Simulation summary

Crystal; Symmetry; Case; Functional; Volume per atom [Å3/atom]; experiment
Cd3HgTe4; P-43m; -; r2SCAN+D3(BJ); 34.7; -
orthorhombic Ga5AlP4Sb2; Pmm2; -0.75% biaxial strain in the (001) plane; GGA-PBEsol; 22.5; -
rhombohedral InScO2; R-3m; -; optB86b-vdW; 15.4; -
tetragonal AlMo4; I4/m; -; r²SCAN; 15.4; -
TiMo2NbC2; Pm; -; GGA-PBEsol; 12.7; -
wurtzite cadmium sulfide; P63mc; -1% uniaxial strain along [0001]; r²SCAN; 25.3; unstrained CdS (P63mc): volume = 25.12 Å³/atom (diffraction)
hexagonal BiTeF; P63mc; -1% biaxial strain in the (0001) plane; PET-MAD-S 1.6 (machine-learned potential); 27.8; -
orthorhombic InAl3P2SbAs; Amm2; at 6 GPa; HISS+SOC; 22.4; -
triclinic Pb2HfTiSe6; P-1; -; HSE; 28.2; -
orthorhombic nitrous oxide; Pnma; at 4 GPa; HSE06+D3; 12.4; -
monoclinic TaNbPt2S6Se2; Cm; -3% biaxial strain in the (001) plane; HSE06+D3(BJ); 17.4; -
ZnBiP; I212121; -; r²SCAN; 23.8; -
Pd5AgSi; P4/mmm; -; HISS; 15.4; -
TaNiB4; Cmmm; -; PET-OMat-S (machine-learned potential); 8.5; -
orthorhombic AgSn2Te3; Immm; +1% uniaxial strain along [010]; r²SCAN; 29.4; -
Li2ZnSi; F-43m; -; DFT-LDA; 12.7; Li2ZnSi (P-3m1): volume = 16.06 Å³/atom (diffraction)
Al2B3N5; I-4m2; at 8 GPa; r2SCAN+D4; 7.3; -
monoclinic Pd2Cl5F3; Cm; -2.4% biaxial strain in the (001) plane; r²SCAN; 18.9; -
trigonal TaNb2Si2C5; P3m1; -; GGA-PBEsol; 12.5; -
orthorhombic ordered Zr0.25Ti0.75C; Cmmm; -; BLYP; 11.3; -
BaSr3Ni4Si4; I4mm; +0.75% biaxial strain in the (100) plane; r2SCAN+SOC; 24.7; -
orthorhombic Rb2Li2TeSe; Imma; -1% uniaxial strain along [001]; mBEEF; 29.6; -
monoclinic LaGaSe2; Pm; -; MACE-MPA-0 (machine-learned potential); 25.3; -
tetragonal YLuV2Se8; I-4; -; r2SCAN-L; 24.8; -
orthorhombic tantalum(V) nitride; Cmcm; -; MS-B86bl; 12.9; volume = 12.73 Å³/atom (diffraction)
hexagonal ZrNbVN3; P6322; -; MACE-MPA-0 (machine-learned potential); 10.9; -
CaAuF5; P-1; +1% biaxial strain in the (001) plane; r²SCAN; 17.2; -
tetragonal Hf2NbSb; P4/mmm; -; r²SCAN; 20.6; -
trigonal BaCdCu2P2; P-3m1; -; GGA-PBEsol; 18.7; -
tetragonal Mg3Cu2Tl; P4/mmm; -; r2SCAN+SOC; 18.1; -
rhombohedral SrCdO2; R-3m; -; GGA-PBEsol; 14.6; -
tetragonal SrScRu2Ge2; P4mm; -; MS0; 21.2; -